{"compound": "MoTe₂ (molybdenum(IV) telluride)", "system": "ultrathin sheet, bilayer, 180° twist, Te on top of Te", "method": "HSE06@PBE", "calculated band gap [eV]": 1.51}
{"compound": "SnSSe", "system": "sheet, two layers, parallel, Se over Se", "method": "HSEsol", "remark": "doubtful", "electron affinity [eV]": 5.46}
{"compound": "WSeTe", "system": "sheet, two layers, turned 180°, Se over a hollow", "method": "PBE+D3(BJ)", "binding energy of the two layers [J/m²]": 0.520}
{"compound": "CaCl₂ (calcium dichloride)", "system": "ultrathin sheet, bilayer, 0° twist, Cl atop Cl", "method": "PBE+D3(BJ)", "binding energy of the two layers [J/m²]": 0.107}
{"compound": "Bi2SeTe2", "system": "sheet, two layers, turned 180°, Te over Se", "method": "PBE+D3(BJ)", "lattice constant a [Å]": 4.265, "mean distance to the nearest neighbour [Å]": 3.048, "height between the outermost atoms [Å]": 17.38, "spacing of the two layers' centres [Å]": 10.11}
{"compound": "CSi₃Sn₂", "space_group": "Cm, monoclinic", "method": "revPBE", "volume [Å³/atom]": 20.6}
{"compound": "InAlSbAs", "space_group": "Pmm2", "method": "r2SCAN+D3(BJ)", "calculated band gap [eV]": 0.43}
{"compound": "ordered Na₂Si₀.₅Ge₀.₅O₃", "space_group": "Cm, monoclinic", "system": "(1,1) superlattice", "method": "PBE", "remark": "doubtful: it includes the strain energy of another functional's geometry", "energy of formation [eV/atom]": -2.01}
{"compound": "WS₂ (tungsten(IV) sulfide)", "system": "ultrathin sheet, 180°-twisted bilayer with S in the hollow position", "method": "PBE", "electron affinity [eV]": 3.66}
{"compound": "Ag₂MgSnY₂", "space_group": "P3m1, trigonal", "system": "(2,2) superlattice", "method": "AM05", "density of states within about 0.4 eV of the Fermi level [states/eV per atom]": 0.732}
{"compound": "ordered Al₀.₅Ga₀.₅P₀.₇₅As₀.₂₅", "space_group": "Amm2, orthorhombic", "system": "(1,1) superlattice", "method": "PBE", "hole mass (harmonic mean over directions) [m_e]": 0.237}
{"compound": "LaLuO₈Ta₂", "space_group": "C2, monoclinic", "system": "(1,1) superlattice", "method": "SevenNet-0 (machine-learned potential)", "energy of formation [eV/atom]": -3.29}
{"compound": "MoSe₂ (molybdenum(IV) selenide)", "system": "ultrathin sheet, untwisted bilayer, Se facing a hollow of the other layer", "method": "HSE06@PBE", "remark": "doubtful", "electron affinity [eV]": 3.54}
{"compound": "PSTh", "space_group": "P4/nmm, tetragonal", "method": "r2SCAN", "calculated band gap [eV]": 0.00, "measured": "band gap = 0 eV (metallic, no gap)"}
{"compound": "Nb2CN", "space_group": "Pmm2", "method": "r2SCAN+SOC", "density of states within about 0.4 eV of the Fermi level [states/eV per atom]": 0.506}
{"compound": "BeSiCS", "system": "sheet, two layers, turned 180°, S over S", "method": "PBEsol+D3(BJ)", "remark": "doubtful", "work function [eV]": 4.62}
{"compound": "BiSbTe₃", "system": "ultrathin sheet, bilayer, one layer rotated by 180°, Te over deeper-lying Te", "method": "PBE+D3(BJ)", "electron affinity [eV]": 4.27}
{"compound": "Zr2Ti2NbWN6", "space_group": "P3m1", "system": "1 + 1 superlattice", "method": "PET-MAD-S 1.6 (machine-learned potential)", "bulk modulus [GPa]": 231}
{"compound": "Al₄NP₃", "space_group": "Amm2, orthorhombic", "method": "PET-OMAD-S (machine-learned potential)", "energy of formation [eV/atom]": -0.59}
{"compound": "ordered LiAg₂Sn₀.₅Ge₀.₅", "space_group": "P4/mmm, tetragonal", "system": "(1,1) superlattice", "method": "vdW-DF-C09", "density of states within about 0.4 eV of the Fermi level [states/eV per atom]": 0.227}
{"compound": "ordered LaAl₀.₅Ga₀.₅O₃", "space_group": "P4/mmm, tetragonal", "system": "(1,1) superlattice", "method": "PBEsol", "mean electronic relative permittivity": 4.897}
{"compound": "TiMoSe2S2", "space_group": "P-6m2", "system": "2 + 2 superlattice", "method": "GFN1-xTB (tight binding)", "remark": "doubtful: it relaxed to a cell whose proportions differ from the given one's by over 8%", "volume [Å³/atom]": 18.6}
{"compound": "HgMgSe2", "space_group": "P63mc", "method": "HSE06@PBE", "calculated band gap [eV]": 1.06}
{"compound": "AlGa₄InP₆", "space_group": "P3m1, trigonal", "system": "(1,1) superlattice", "method": "MACE-MPA-0 (machine-learned potential)", "energy of formation [eV/atom]": -0.41}